First-principles data

ordered Ta0.5Nb0.5Re (Fm-3m) / DFT (r2SCAN) / total magnetic moment per atom 0.00 μ_B/atom
NaCl-type lanthanum mononitride / hybrid DFT (HSE06) / hole Fermi surface complexity factor (HSE06) 3.1 / HSE06 hole effective mass along the lightest direction 0.61 m_e / largest principal hole effective mass (HSE06) 0.61 m_e / min[E_VB1(k) − E_VB2(k)] for the top two valence bands near the VBM (HSE06) 0.03 eV / assured hole complexity factor calculated with the HSE06 hybrid functional 3.1 / assured HSE06 hole DOS effective mass 1.30 m_e
Cd2AsBr (Pmc2_1) / r2SCAN+rVV10 / energy separation to the next conduction band at the CBM 1.22 eV / minimum splitting between the top two valence bands near the VBM 0.00 eV / minimum eigenvalue of the hole effective-mass tensor 0.34 m_e / maximum eigenvalue of the hole effective-mass tensor 3.60 m_e / energy separation between the VBM and the opposite-spin valence band edge 0.00 eV / separation ΔE between the top valence band and the next lower band at the hole band edge 0.08 eV
WSi2O6 (I-42m) / r2SCAN+U / E_form -2.50 eV per atom
Sc2Ti2WIn (P4/mmm) / DFT (PBEsol) / total magnetic moment per atom 0.00 μ_B/atom
NaAgAs2Se4 (Pc) / DFT (r2SCAN) / ρ_calc 4.85 g/cm3 / energy relative to competing phases 19 meV atom⁻¹ / cohesive energy per atom 2.86 eV per atom
BeNb2O4 (P6_3/mmc), (10-10) slab / DFT (r2SCAN) / surface energy σ 1.56 J m-2
Na2BaO (P4/nmm) / DFT (r2SCAN) / intrinsic resistivity at 300 K 8.6 μΩ·cm
Mo3Re2Tc3 (R32) / DFT (r2SCAN) / total magnetic moment per atom 0.00 μ_B/atom
TaIr (Pmma), (011) surface / DFT (r2SCAN) / surface energy σ 2.68 J m-2
Ge5S18 (P2) / DD-RSH-CAM with spin-orbit coupling / calculated VBM–CBM gap 3.46 eV
Sr2C12HF (P-6m2), spin-orbit: if heavy / DFT (r2SCAN) / electrical resistivity of a square nanowire 8 nm wide at 300 K (r2SCAN, with any SOC correction) 13.2 μΩ·cm
ordered PbZr0.75Ti0.25O3 (R3m) / hybrid DFT (HSE06) (remark: without LO-TO splitting) / top zone-centre optical mode 784 1/cm
gamma′-gallium monoselenide / HSE06+D3 / cell volume per atom 23.8 Å³ per atom; vs observed: GaSe (P63/mmc): volume = 24.13 Å³/atom (diffraction)
KPo4Te3 (Pm-3m) / r2SCAN+rVV10 / cell volume per atom 35.2 Å³ per atom
LiCuGe2Te3 (Cm) / hybrid DFT (HSE06) / ion-clamped dielectric constant 18.19 / lowest optical phonon frequency at Γ 43 1/cm / highest Γ-point phonon frequency including LO–TO splitting 370 1/cm
NiHf2S4 (Cm) / DFT (r2SCAN) / ρ_calc 6.80 g/cm3 / energy relative to competing phases 14 meV atom⁻¹
Co3Pd2O9 (P-1) / DFT (r2SCAN) / elastic shear modulus 117 GPa / Young's modulus 298 GPa
AgCu3O2 (R-3m), temperature: 300 / Boltzmann equation in PET-MAD, on a structure that the potential relaxed and DFT didn't / relative coherence contribution to the lattice thermal conductivity at 300 K (BTE, machine-learned potential) 6.20 % / τ_4ph⁻¹/τ_tot⁻¹ for heat-carrying phonons at T = 300 K (machine-learned potential, Boltzmann equation) 18.5 % / phonon mean free path at 50% cumulative lattice thermal conductivity at 300 K (BTE, machine-learning potential) 6.4 nm / κ_L along a at 300 K (MLIP, BTE) 2.54 W/mK / κ_ph,b (300 K, MLIP + BTE) 2.54 W/mK / phonon thermal conductivity along the c axis at 300 K from the BTE with an ML potential 3.31 W/mK
SiOS (C2221) / vdW-DF-cx / E_form -1.63 eV per atom
La2MgHfO6 (P2_1/c) / DFT (r2SCAN) / ρ_calc 7.28 g/cm3 / energy relative to competing phases -3 meV atom⁻¹ / cohesive energy per atom 6.93 eV per atom
Ag3Ge5P6 (I-43m) / r2SCAN with the gap of HSE06, with independent particles / k (film, λ = 365 nm) 2.39 / film refractive index at 365 nm 4.31
LiAl2Ti2NbO10 (Amm2) / DFT (r2SCAN) / elastic shear modulus 73 GPa / Young's modulus 189 GPa
δ-aluminium oxide hydroxide (Pmn2_1) / DFT (r2SCAN) / maximum electromechanical coupling coefficient k_t² 10.4 % / maximum longitudinal piezoelectric coefficient d_33 5.6 pC/N / maximum longitudinal piezoelectric constant e_33 1.95 C/m2 / largest transverse piezoelectric stress coefficient e31,f of a film clamped in plane 1.28 C/m2 / piezoelectric voltage coefficient g_33 along the direction of its maximum 55.5 mV m/N / highest thin-film figure of merit for energy harvesting (e31,f²/ε) 17.5 GPa